DFT results

Crystal & Space group & Functional & Remark & ΔE$_f$ [eV/atom] & experimental value \\
\hline
ScNbO4 & P-4m2 & PBE & - & -2.95 & - \\
Ge3 O9 Sn1 Ti2 & P4/mmm & PBE & - & -1.63 & - \\
B2 rhodium aluminide & Pm-3m & RPBE & - & -1.07 & formation enthalpy = -212.7 kJ/mol (powder, direct synthesis calorimetry) \\
Li1 O1 Te1 Y1 & P3m1 & LAK & doubtful: it includes the strain energy of another functional's geometry & -2.04 & - \\
La2NiRuO6 & P21/c & PBE+U & - & -2.66 & - \\
Cr2 Cu3 Li8 O10 & P1 & PBE+U & - & -1.77 & - \\
Ni2 Si1 V1 & Pmm2 & PBE & - & -0.32 & - \\
Cd3SSe2 & P-3m1 & PBEsol & - & -0.48 & - \\